GaInPSb (space group Pmm2, no. 25) | PET-OMAD-S (machine-learned potential) | lowest optical phonon at the zone centre (negative if imaginary): 56.40 cm⁻¹
SrAgAs (space group P63/mmc), -1.2% uniaxial strain along [1-100] | LDA | lowest optical phonon at the zone centre (negative if imaginary): 46.94 cm⁻¹
Zr3Ta3Al2C4 (space group P3m1) | MACE-MPA-0 (machine-learned potential) | lowest optical phonon at the zone centre (negative if imaginary): 44.61 cm⁻¹
In3GaSe3S (space group P3m1), +1.5% biaxial strain in the (0001) plane | PBE+D3(BJ) | lowest optical phonon at the zone centre (negative if imaginary): 20.48 cm⁻¹
Mg₂PCl (space group R3m, no. 160), (0001)-plane biaxial strain: +1.2% | MACE-MPA-0 (machine-learned potential) | lowest optical phonon at the zone centre (negative if imaginary): 60.17 cm⁻¹
In₃PAsSb (space group P3m1, no. 156) | PET-MAD-S 1.6 (machine-learned potential) | lowest optical phonon at the zone centre (negative if imaginary): 37.28 cm⁻¹
In₃GaSe₂S₂ (space group P3m1, no. 156) | PET-MAD-S 1.6+D3(BJ) (machine-learned potential) | lowest optical phonon at the zone centre (negative if imaginary): 20.48 cm⁻¹
In4Se3S (space group P3m1) | SevenNet-l3i5+D3(BJ) (machine-learned potential) | lowest optical phonon at the zone centre (negative if imaginary): 17.86 cm⁻¹
W₂VGeSi₅ (space group Cm, no. 8) | MACE-MPA-0 (machine-learned potential) | lowest optical phonon at the zone centre (negative if imaginary): 115.5 cm⁻¹
purple plague (Al₂Au) (space group Fm-3m, no. 225) | PBEsol | lowest optical phonon at the zone centre (negative if imaginary): 228.9 cm⁻¹
CuAu-ordered Ga₀.₅Al₀.₅N | PBE | lowest optical phonon at the zone centre (negative if imaginary): 249.9 cm⁻¹ | mean electronic relative permittivity: 5.227 | long-wavelength refractive index (mean over directions): 2.286 | birefringence (extraordinary less ordinary index): -0.007; vs expt.: Ga0.5Al0.5N (alloy, P63mc): electronic permittivity = 4.4 (film, in the basal plane, infrared ellipsometry)
Sr₂MgPb₂O₇ (space group P-42₁m, no. 113) | SevenNet-0 (machine-learned potential) | lowest optical phonon at the zone centre (negative if imaginary): -73.32 cm⁻¹